Q: What does PBE give for rhombohedral ZnK4AsP (R3m) (+3% uniaxial deformation along [11-20], cell otherwise fixed)?
A: The calculated electronic band gap is 0.84 eV.

Task: estimate the MACE-MPA-0 (machine-learned potential) result for CuNiO2 (P4/mmm).
Answer: volume 9.5 Å^3/atom

Q: What does PBEsol give for Hg3SbAs (Cmme) (at 1.5 GPa)?
A: The calculated electronic band gap is 0.00 eV.

Q: What does LDA (VWN) give for Cd4HgTe5 (R3m) (+1.6% biaxial strain in the (0001) plane) (remark: doubtful: the gap is so narrow that the bands may be crossed or inverted)?
A: The calculated electronic band gap is 0.05 eV.
In experiments on unstrained Cd4HgTe5 (alloy, F-43m), the band gap is 1.05 eV (300 K, optical transmission).

Task: estimate the HSE06@PBE result for hexagonal In2Mg2O5 (P63/mmc).
Answer: calculated electronic band gap 2.75 eV

Task: estimate the HSE06@PBE result for orthorhombic H2TeO4 (metatelluric acid) (P212121).
Answer: calculated smallest valence-to-conduction band gap at the same k-point 3.542 eV

Q: What does PBEsol give for C (Fd-3m)?
A: The bulk modulus is 435 GPa.
Experiment gives C (Fd-3m) a bulk modulus of 442 GPa (diamond, isothermal).

Task: estimate the HSE06@PBE result for cubic KO4Cl (F-43m) (at p = 1.5 GPa).
Answer: calculated smallest valence-to-conduction band gap at the same k-point 7.180 eV
In experiments on KO4Cl (Pnma) at ambient pressure, the band gap is 6.0 eV (approximate value).

Q: What does MACE-MPA-0+D3(BJ) (machine-learned potential) give for hexagonal ordered W0.5Mo0.5S2 (P-6m2) (at p = 4 GPa)?
A: The volume is 16.9 Å^3/atom.

Q: What does EAM (force field) give for monoclinic Ni8PdPtFe2 (P2/m) ((001)-plane biaxial strain: +2%)?
A: The strain energy is 8.418 meV atom⁻¹ and the average in-plane stress (σxx + σyy)/2 (tensile > 0) is 5.677 GPa.

Task: estimate the GFN1-xTB (tight binding) result for 2H-tungsten diselenide (P63/mmc) (at p = 1 GPa).
Answer: calculated electronic band gap 1.25 eV
Measurements on WSe2 (P63/mmc) at ambient pressure find a band gap of 1.35 eV (295 K, optical absorption and photoresponse).

Q: What does PBE give for monoclinic V2NbTa5C8 (P2/m)?
A: The volume is 10.8 Å^3/atom.